{"compound": "orthorhombic Zn2CdMgO4", "space_group": "Cmmm", "system": "neutral v_Cd center, 32-atom cell", "method": "DFT (PBEsol)", "remark": "doubtful: the moment doesn't fit the electron count, so bands are partly filled on this k-mesh", "net spin magnetic moment per cell [μB]": 1.771, "largest on-site spin moment [μB]": 0.134}
{"compound": "tetragonal CdK2SiTe4", "space_group": "I-42m", "method": "PET-OMAD-S (machine-learned potential)", "stiffness matrix element C44 [GPa]": 6.71, "Hill-averaged Poisson ratio": 0.278, "aggregate compressional wave velocity VP [km/s]": 2.587, "transverse sound velocity vt of the polycrystalline aggregate [km/s]": 1.435, "ΘD (elastic) [K]": 150.1}
{"compound": "MgHf2Ir3", "space_group": "P4/mmm", "system": "(101) surface, 12.0 Å film", "method": "HSEsol", "work function φ [eV]": 3.6}
{"compound": "cubic Mo3Ta", "space_group": "Fm-3m", "method": "DFT (r2SCAN)", "density of states within about 0.2 eV of the Fermi energy [states/eV per atom]": 0.469, "⟨vF⟩ [10⁵ m/s]": 7.221}
{"compound": "tetragonal AlGaAu2Ba", "space_group": "P4/nmm", "system": "(100) surface, 9.2 Å film", "method": "r²SCAN+SOC", "remark": "doubtful: it includes the strain energy of another functional's geometry", "surface energy per unit area [J m⁻²]": 0.8}
{"compound": "monoclinic In2Ag2Te3S", "space_group": "C2", "method": "PET-MAD-S 1.6 (machine-learned potential)", "formation enthalpy [eV/atom]": -0.4}
{"compound": "tetragonal GaRh2Hf", "space_group": "I4/mmm", "method": "hybrid DFT (HSE06)", "density of states within about 0.4 eV of the Fermi energy [states/eV per atom]": 0.205}
{"compound": "α-tantalum hemicarbide", "space_group": "P-3m1", "system": "Al_Ta center, 1 in 18", "method": "DFT (r2SCAN)", "unit cell dimension a [Å]": 3.104, "lattice parameter c [Å]": 4.935, "average distance from the dopant site to its 3 nearest neighbors [Å]": 2.252, "relative change in mean atomic volume [%]": -0.595}
{"compound": "L12 Co3V", "system": "(111) surface, 10.0 Å film", "method": "DFT (r2SCAN)", "remark": "doubtful", "net spin moment [Bohr magnetons per atom]": 0.5}
{"compound": "orthorhombic Co2Sc7Se2", "space_group": "Imm2", "system": "(010) surface, 6.9 Å film", "method": "optPBE-vdW", "density of states within about 0.2 eV of the Fermi energy [states/eV per atom]": 1.271}
{"compound": "rhombohedral CuNiSr2", "space_group": "R3m", "system": "(11-20) surface, 6.2 Å film", "method": "DFT (PBEsol)", "surface energy per unit area [J m⁻²]": 0.8}
{"compound": "monoclinic MoW2NbSe8", "space_group": "Cm", "system": "neutral Nb_W center (site 2 of 2), 24-atom cell, from the pure elements", "method": "rVV10", "E_f [eV]": -1.0}
{"compound": "tetragonal PdCo4Sc5", "space_group": "P4/mmm", "system": "(110) surface, 8.7 Å film", "method": "DFT (PBEsol)", "surface energy per unit area [J m⁻²]": 1.8}
{"compound": "orthorhombic zirconium monogermanide", "space_group": "Pnma", "method": "r²SCAN+D3(BJ)", "formation enthalpy [eV/atom]": -0.9}
{"compound": "monoclinic Pb2SrO2Cl2", "space_group": "C2/m", "system": "neutral v_Sr center, 28-atom cell, from the pure elements", "method": "r²SCAN+rVV10", "E_f [eV]": 8.4}
{"compound": "HfPd14Ag", "space_group": "P4/mmm", "method": "DFT (r2SCAN)", "density of states within about 0.4 eV of the Fermi energy [states/eV per atom]": 1.050}
{"compound": "triclinic Sn5Cu10Te13I2", "space_group": "P1", "system": "far pair", "method": "DFT (r2SCAN)", "unit cell dimension a [Å]": 9.700, "b [Å]": 9.856, "lattice parameter c [Å]": 10.61, "minimum distance between the two iodine atoms [Å]": 5.908}
{"compound": "Ca3AuAl3Ge2", "space_group": "P31m", "system": "neutral Ge-on-Ca antisite, 27-atom cell, from the pure elements", "method": "hybrid DFT (HSE06)", "remark": "doubtful: it includes the strain energy of another functional's geometry", "E_f [eV]": 2.5}
{"compound": "M-yttrium niobate", "system": "Sb_Y center, 1 in 4", "method": "hybrid DFT (HSE06)", "unit cell dimension a [Å]": 6.995, "b [Å]": 11.01, "lattice parameter c [Å]": 5.026, "average distance from the dopant site to its 8 nearest neighbors [Å]": 2.441, "relative change in mean atomic volume [%]": 1.002}
{"compound": "tetragonal AlGa3Au4Sr2", "space_group": "P-4m2", "system": "neutral Ga_Au center (site 1 of 3), 30-atom cell", "method": "hybrid DFT (HSE06)", "density of states within about 0.4 eV of the Fermi energy [states/eV per atom]": 0.363}
{"compound": "tetragonal VYSe4", "space_group": "I41/a", "method": "DFT (r2SCAN)", "remark": "doubtful: the cell is unstable against strain in DFT", "stiffness matrix element C44 [GPa]": 15.29, "Hill-averaged Poisson ratio": 0.393, "aggregate compressional wave velocity VP [km/s]": 4.023, "transverse sound velocity vt of the polycrystalline aggregate [km/s]": 1.690, "ΘD (elastic) [K]": 194.1}
{"compound": "spinel MnLu2Se4", "method": "DFT (PBEsol)", "computed maximum bandgap in the neighbourhood of the Fermi energy [eV]": 0.442, "computed HOMO-LUMO gap [eV]": 0.442}
{"compound": "monoclinic Cu4Pt5Pd", "space_group": "P2/m", "method": "DFT (PBEsol)", "density of states within about 0.4 eV of the Fermi energy [states/eV per atom]": 0.818, "E_mix (ref. Pt3Cu2 and Pd3Cu2, both R-3m) [meV per atom]": -17.29}
{"compound": "tetragonal CeKSe4", "space_group": "P4/nbm", "system": "(100) surface, 12.5 Å film", "method": "hybrid DFT (HSE06)", "remark": "doubtful", "computed energy band gap [eV]": 2.0, "measured": "bulk CeKSe4 (P4/nbm): optical gap = 1.54 eV (at an unstated temperature, by UV-vis reflectance)"}
{"compound": "monoclinic Ru2MnNb", "space_group": "C2/m", "method": "hybrid DFT (HSE06)", "net spin moment [Bohr magnetons per atom]": 1.0}
{"compound": "Ba2Mg2PbGe", "space_group": "Imma", "method": "PET-OMAD-S (machine-learned potential)", "transverse sound velocity vt of the polycrystalline aggregate [km/s]": 1.872, "ΘD (elastic) [K]": 197.5}
{"compound": "orthorhombic Nb2HfB4", "space_group": "Immm", "system": "(100) surface, 7.9 Å film", "method": "hybrid DFT (HSE06)", "density of states within about 0.2 eV of the Fermi energy [states/eV per atom]": 0.213}
{"compound": "tetragonal gadolinium oxytelluride", "space_group": "I4/mmm", "system": "(101) surface, 11.2 Å film", "method": "PBEsol+SOC", "IP [eV]": 2.7}
{"compound": "monoclinic Ta2TiGe3Si3", "space_group": "C2", "system": "(001) surface, 13.3 Å film", "method": "DFT (LDA)", "work function φ [eV]": 4.5}
{"compound": "tetragonal ULiN2", "space_group": "I41/amd", "system": "(001) surface, 13.8 Å film", "method": "DFT (r2SCAN)", "remark": "doubtful: it includes the strain energy of another functional's geometry", "surface energy per unit area [J m⁻²]": 0.8}
{"compound": "orthorhombic ZnSn2O3", "space_group": "Pmmn", "system": "2D form, 1 layer", "method": "SOGGA", "computed lowest direct band-gap energy E_dir [eV]": 2.808}
{"compound": "monoclinic arsenic pentasulfide", "space_group": "C2/c", "method": "evGW0@r²SCAN", "computed maximum bandgap in the neighbourhood of the Fermi energy [eV]": 2.525, "computed HOMO-LUMO gap [eV]": 2.525, "measured": "As2S5 (amorphous): optical gap = 2.2 eV (optical absorption edge)"}